Simulation summary

When Be3ZnS3Te (space group Pm) is calculated with DFT-r2SCAN, the density is 3.703 g/cm³, the mean distance to the nearest neighbour is 2.214 Å, the lattice constant a is 6.051 Å, the lattice constant b is 3.653 Å, the lattice constant c is 6.417 Å and the β of the conventional cell is 90.70 °.
We ran DFT-r2SCAN on antiperovskite SnBa<sub>3</sub>O (biaxial ε<sub>∥</sub> = +3.6%, (110) plane) and found that its volume is 34 Å³ per atom. As measured, unstrained SnBa3O (Pm-3m) has a volume of 32.34 Å³/atom (diffraction).
We ran r²SCAN+D3(BJ) on Sn<sub>4</sub>CdMgO<sub>6</sub> (space group Pm) (biaxial ε<sub>∥</sub> = +2%, (001) plane) and found that its volume is 18 Å³ per atom.
We ran HSE06+D3(BJ) on SbGaSe<sub>2</sub>Te (space group Cm) (remark: doubtful: it includes the strain energy of another functional's geometry) and found that its formation energy is -0.3 eV per atom.
When Cu<sub>3</sub>PSSe<sub>3</sub> (space group Cm) is calculated with TASK, the hole mass (harmonic mean over directions) is 0.346 m_e.
We ran PBEsol+D3(BJ) on CB4Cl6O (space group R3m) and found that its theoretical smallest direct gap is 4.085 eV.
When CdTiSi2O7 (space group C2) is calculated with DFT-r2SCAN, the onset of strong absorption (10 per μm) is 3.676 eV, the reflectance at 589 nm is 11.64 %, the refractive index at 589 nm is 2.036, the extinction coefficient at 589 nm is 0.000, the refractive index at 193 nm is 1.882 and the extinction coefficient at 193 nm is 0.561.
We ran DFT-r2SCAN on MnCs<sub>2</sub>F<sub>4</sub> (space group I4/mmm) (remark: not the ground state) and found that its hole mass (harmonic mean over directions) is 1.282 m_e, its shear modulus (Hill average) is 15.56 GPa, its Young's modulus (Hill average) is 41.07 GPa, its elastic constant C11 is 67.86 GPa, its elastic constant C12 is 27.48 GPa and its elastic constant C13 is 23.22 GPa.
When Sn<sub>2</sub>Ag<sub>6</sub>Ca (space group P4/mmm) is calculated with MACE-MPA-0 (machine-learned potential), the formation energy is -0.1 eV per atom.
When AlZr<sub>3</sub>O (space group Cmcm) is calculated with DFT-PBEsol, the bulk modulus is 147 GPa.
We ran LAK on CuCo<sub>3</sub>W<sub>2</sub> (space group R-3m) and found that its net magnetic moment is 1.2 μB per atom.
We ran DFT-r2SCAN on PbMgKCs (space group Amm2) and found that its shear modulus (Hill average) is 5.07 GPa, its Young's modulus (Hill average) is 13.25 GPa, its energy relative to the P21/m structure is 13.72 meV/atom, its Poisson's ratio (Hill average) is 0.308, its longitudinal speed of sound in a polycrystal is 2.216 km/s and its transverse speed of sound in a polycrystal is 1.168 km/s.